[DFT (LDA)] Ca2NCl in P63/mmc, (11-20) surface, 9.0 Å film (remark: doubtful: it includes the strain energy of another functional's geometry): surface energy = 1.14 J m-2
[DFT-r2SCAN] MgGeNb₂O₈ in Cm, titanium-on-niobium substitution (Ti_Nb) (site 2 of 2), 1 in 8 (remark: doubtful): highest spin magnetic moment among all atomic sites = 0.105 Bohr magnetons
[MEAM (force field)] Cr5Mn in C2/m, (110) surface, 10.6 Å film: surface energy = 2.27 J m-2
[DFT-r2SCAN] BaIrIn₄ in Pmma, gallium-on-indium substitution (Ga_In) (next to 2 Ir), 1 in 16: substitutional energy = -0.34 eV
[r²SCAN+D3(BJ)-ATM] Cu2HfSe3 in P21/m, sheet, 1 layer: valence band maximum below the vacuum level = 4.93 eV
[DFT-r2SCAN] Cd₅S₃Te₂ in Cm, bromine-on-tellurium substitution (Br_Te), 1 in 6: lattice parameter along the a axis = 7.512 angstrom, unit-cell edge length b = 21.93 angstrom, c lattice constant = 4.342 angstrom, ⟨d⟩ from the doped site to its 4 NNs = 2.924 angstrom, atomic volume change ΔΩ/Ω0 = 0.828 %
[DFT-r2SCAN] Zr₁₀IrSb₅ in C2, scandium-on-zirconium substitution (Sc_Zr) (site 4 of 6), 1 in 20: average DOS within approximately ±0.4 eV of the Fermi level = 0.745 states/eV per atom
[DFT-HSE06] AlN in P42/mnm, In substituting for Al, 1 in 32: lattice parameter along the a axis = 5.305 angstrom, c lattice constant = 3.110 angstrom, ⟨d⟩ from the doped site to its 4 NNs = 2.100 angstrom, atomic volume change ΔΩ/Ω0 = 1.317 %
[SevenNet-l3i5 (machine-learned potential)] TiNbVSn in F4̄3m: volume = 17.4 Å³/atom
[DFT-r2SCAN] orthorhombic zinc silicon nitride in Pna2₁, arsenic-on-nitrogen substitution (As_N) (site 2 of 2), 1 in 16: calculated maximum bandgap in the neighbourhood of the Fermi energy = 2.594 eV, calculated energy of the lowest unoccupied state relative to the highest occupied state = 2.594 eV
[MACE-MPA-0 (machine-learned potential)] Sr₂SnBiO₆ in Fm3̄m: ΔEf = -2.08 eV/atom
[PET-OMat-S (machine-learned potential)] Ta2Co3Cu3 in Cm, (010) surface, 5.4 Å film: surface energy = 2.35 J m-2
[DFT-r2SCAN] BaN3Cl in P21/m, neutral N-on-Cl antisite, 30-atom cell, from the pure elements: E_form = 6.68 eV
[DFT-HSE06] MgSnN₂ (magnesium tin nitride) in I4̄2d, (110) surface plane, 3.4 Å film: calculated Eg^dir = 2.410 eV [observed: bulk MgSnN2 (alloy, Fm-3m): band gap = 2.3 eV]
[PBEsol+D3(BJ)] Rb₄SSe in R3̄m, (112̄0) surface plane, 11.0 Å film: valence band maximum below the vacuum level = 3.32 eV
[DFT (LDA)] Ga₅Al₃P₅As₃ in P1, neutral gallium vacancy defect (Vac_Ga) (site 2 of 5), 32-atom cell (remark: doubtful: the moment doesn't fit the electron count, so bands are partly filled on this k-mesh): net magnetic moment of the simulation cell (spin only) = 0.666 Bohr magnetons, highest spin magnetic moment among all atomic sites = 0.173 Bohr magnetons
[DFT-r2SCAN] Ti5Nb in Amm2, (010) surface, 9.8 Å film: calculated band-gap energy = 0.00 eV
[DFT-HSE06] CaLa₃Te₄ in P6₃/mmc, neutral lanthanum vacancy defect (Vac_La) (site 2 of 2), 64-atom cell, from the pure elements (remark: doubtful: it includes the strain energy of another functional's geometry): E_form = 1.54 eV
[DFT (LDA)] NiCu₂Si in I4̄m2, (100) surface plane, 9.0 Å film (remark: doubtful: it includes the strain energy of another functional's geometry): surface energy = 1.94 J m-2
[DFT-HSE06] ScAlN₂, (001)-cut slab, about 8 Å thick ({100} on the underlying cubic axes): valence band maximum below the vacuum level = 3.57 eV
[MACE-MPA-0 (machine-learned potential)] Ti₄Ni₂P₃ in Amm2: G_VRH = 86.07 GPa, Hill-averaged Young's modulus = 220.9 GPa, VRH Poisson's ratio = 0.283, polycrystalline longitudinal sound velocity = 7.107 km s⁻¹, transverse sound velocity vt of the polycrystalline aggregate = 3.909 km s⁻¹, Debye temperature from elastic constants = 549.4 K
[DFT-r2SCAN] rhombohedral BiAlO3 in R3c, Fe substituting for Al, 1 in 8: net magnetic moment of the simulation cell (spin only) = 5 Bohr magnetons, highest spin magnetic moment among all atomic sites = 4.108 Bohr magnetons
[DFT-r2SCAN] BaLaNiRuO₆ in I4̄, chromium-on-ruthenium substitution (Cr_Ru), 1 in 4: lattice parameter along the a axis = 5.570 angstrom, c lattice constant = 7.959 angstrom, ⟨d⟩ from the doped site to its 6 NNs = 1.892 angstrom, atomic volume change ΔΩ/Ω0 = -1.176 %
[HSE12s] FrLuSe₂ in R3̄m: calculated band-gap energy = 2.69 eV